monoclinic Li3SbNi2O6 in C2/m, (010) surface, 13.4 Å slab
functional: LDA+U
magnetic moment: 0.33 μB per atom

Mn6SiGe in P4/mmm
functional: PBEsol
remark: doubtful
magnetic moment: 0.26 μB per atom

trigonal Fe3Co5 in P3m1, (11-20) surface, 3.7 Å slab
functional: PBEsol
magnetic moment: 2.21 μB per atom

FePd3Cu in Cmcm, (100) surface, 7.8 Å film
functional: r²SCAN+rVV10
magnetic moment: 0.87 μB per atom

CrAl3, (0001) film, about 9 Å thick
functional: HSE06
magnetic moment: 0.84 μB per atom

tetragonal RhNi4 in I4/mmm
functional: HSE12s
remark: doubtful: the run may have ended in a false, metastable or unconverged electronic or spin state
magnetic moment: 0.94 μB per atom

tetragonal Co4Cu in I4/m, (101) surface, 8.9 Å slab
functional: HSE06
remark: doubtful: the cells may be in different spin or electronic states, so their differences needn't come from the stated change
magnetic moment: 1.54 μB per atom

tetragonal Ti3FeCoZn in I4/mmm
functional: r2SCAN
remark: doubtful
magnetic moment: 0.16 μB per atom

triclinic CoSb2O3Br2 in P-1, two-dimensional (2D) nanosheet, 1L nanosheet
functional: LDA+U
remark: not the ground state
magnetic moment: 0.38 μB per atom

Co5Ga4Al in P4/mmm, (110) surface, 4.0 Å film
functional: PBEsol
magnetic moment: 0.32 μB per atom

monoclinic Pt2Pd2Ni5 in C2/m
functional: AM05
magnetic moment: 0.56 μB per atom

Fe3Pt6Mn2Ni in C2/m
functional: PBEsol
remark: not the ground state
magnetic moment: 1.50 μB per atom

trigonal Sn2NiF6 in P-3, (10-10) surface, 20.3 Å slab
functional: PBEsol
magnetic moment: 0.22 μB per atom

CoO8Cl2 in R-3
functional: rVV10
magnetic moment: 0.27 μB per atom

Ti2VSn, (110) slab, film thickness ~12 Å, plane indexed on the ordered lattice, Ge replacing the outermost Sn atoms
functional: PBEsol
magnetic moment: 0.27 μB per atom

orthorhombic Ni5Ge in Cmme, (110) surface, 6.0 Å slab
functional: AM05
magnetic moment: 0.22 μB per atom

MnPd2O6 in P-31m, sheet, 2 layers
functional: OFR2
magnetic moment: 0.33 μB per atom

tetragonal LaPdMnGe2 in I-4m2, (100) surface, 6.4 Å slab
functional: r2SCAN
magnetic moment: 0.78 μB per atom

orthorhombic Ru5Ir6Co in Immm, (001) surface, 17.0 Å slab
functional: r²SCAN+rVV10
magnetic moment: 0.30 μB per atom

YNiSiN, (100) slab, film thickness ~7 Å, plane indexed on the ordered lattice, Fe replacing the outermost Ni atoms
functional: LDA
magnetic moment: 0.18 μB per atom

rhombohedral FeCo2Ni in R3m, (11-20) surface, 7.4 Å slab
functional: BLYP
magnetic moment: 1.65 μB per atom

rhombohedral Y2MnSeS3 in R-3m
functional: r2SCAN
magnetic moment: 0.71 μB per atom

EuZnIn in Imm2
functional: r2SCAN
magnetic moment: 2.39 μB per atom
experimental value: EuZnIn (alloy, Imma): saturation moment per atom = 2.333 μB (in a saturating field, 5 K, magnetisation)

cubic GdAlF6 in Fm-3m
functional: r2SCAN
magnetic moment: 0.88 μB per atom